| Formula | Symmetry | Case | Method | Remark | Result | measured |
|---|---|---|---|---|---|---|
| HfMgS3 | No. 99 | - | GGA-PBEsol | doubtful | hole mass (harmonic mean over directions) 0.734 m_e | - |
| ordered MgS0.8Te0.2 | No. 160 | - | PET-MAD-S 1.6 (machine-learned potential) | - | formation energy -1.52 eV/atom | - |
| SnSb2Te4 | - | 2D sheet | r²SCAN | - | ionization potential 5.00 eV | - |
| CoRuMoTa | No. 47 | - | GGA-PBEsol | - | formation energy -0.06 eV/atom | - |
| Sn2Hf | No. 180 | ε_biax = -1.2% in the (0001) plane | r2SCAN+SOC | doubtful | energy relative to the unstrained cell 4.920 meV/atom | - |
| TaNbN2 | P-6m2 | - | optB88-vdW | - | volume 11.0 Å³/atom | - |
| Ag2CO3 | P21/m | +4.5% biaxial strain in the (100) plane, other dimensions held | PET-OMAD-S+D3(BJ) (machine-learned potential) | - | energy relative to the unstrained cell 33.63 meV/atom; mean in-plane stress, positive in tension 8.455 GPa | - |
| ordered ReSe0.5Te1.5 | No. 11 | - | r²SCAN | doubtful: it includes the strain energy of another functional's geometry | formation energy -0.08 eV/atom | - |
| ordered Si0.5Ge0.5 | No. 156 | ε_biax = +1.2% in the (0001) plane | GFN1-xTB (tight binding) | - | lowest optical phonon at the zone centre (negative if imaginary) 57.32 cm⁻¹ | - |
| GeSb2S4 | R-3m | - | r2SCAN+rVV10 | - | density of states within about 0.2 eV of the Fermi level 0.350 states/eV per atom | - |
| ZrGeSi | No. 22 | - | GGA-PBEsol | - | formation energy -0.64 eV/atom | - |
| rock-salt RbBr | - | - | GW (G0W0 from PBE) | - | computed band gap 6.87 eV | band gap = 7.2 eV |
| Ti2LaNaO6 | No. 121 | 2 GPa | optB88-vdW | - | computed band gap 2.14 eV | - |
| ordered In0.8Al0.2P | No. 160 | ε_biax = +1.2% in the (10-10) plane | PET-OMat-S (machine-learned potential) | - | volume 25.6 Å³/atom | - |
| ZrS2 | - | 2D sheet, +2% uniaxial strain along the shortest lattice vector | LDA | - | ionization potential 6.48 eV | - |
| Pb2SnTiO6 | Fm-3m | - | GW (G0W0 from PBE) | - | computed band gap 3.91 eV | - |